| Formula | Symmetry | Case | Functional | Remark | Result | lab value |
|---|---|---|---|---|---|---|
| Mn2Ir2SnSi | #31 | +2% biaxial strain in the (001) plane, other dimensions held | GGA-PBE | - | electronic density of states near the Fermi level (within about 0.4 eV) 0.490 states/eV per atom; spin polarization P close to the Fermi level -12.49 %; maximum spin magnetic moment on a single atom 3.675 μB; strain energy E_s 8.503 meV per atom; average in-plane stress (tensile positive) 4.233 GPa | - |
| Al3B3N5As | #156 | - | rSCAN | doubtful | electronic density of states near the Fermi level (within about 0.4 eV) 0.068 states/eV per atom | - |
| MoSn3S8 | #166 | - | WC | not the ground state | electronic density of states near the Fermi level (within about 0.4 eV) 0.433 states/eV per atom; spin polarization P close to the Fermi level 24.21 %; maximum spin magnetic moment on a single atom 0.981 μB | - |
| kagome LuMn6Sn6 | P6/mmm | +2% biaxial strain in the (0001) plane | r²SCAN | - | electronic density of states near the Fermi level (within about 0.4 eV) 0.674 states/eV per atom; spin polarization P close to the Fermi level -45.19 %; maximum spin magnetic moment on a single atom 3.403 μB | unstrained LuMn6Sn6 (P6/mmm): ordered moment = 2.15 μB (for Mn, 2 K, neutron diffraction) |
| C14 HfAl2 | P63/mmc | +0.8% biaxial strain in the (0001) plane | GGA-PBE | - | electronic density of states near the Fermi level (within about 0.4 eV) 0.374 states/eV per atom; strain energy E_s 1.748 meV per atom; average in-plane stress (tensile positive) 2.079 GPa | - |
| Pt4Ni4Ge3Si5 | Pm | - | GGA-PBE | - | electronic density of states near the Fermi level (within about 0.4 eV) 0.290 states/eV per atom | - |
| FePb2TaO6 | #51 | - | LDA | not the ground state; doubtful | electronic density of states near the Fermi level (within about 0.4 eV) 0.224 states/eV per atom; spin polarization P close to the Fermi level -45.70 % | - |
| Fe4AsP | P4mm | +2.4% biaxial strain in the (001) plane | revPBE | - | electronic density of states near the Fermi level (within about 0.4 eV) 0.959 states/eV per atom; maximum spin magnetic moment on a single atom 2.207 μB | - |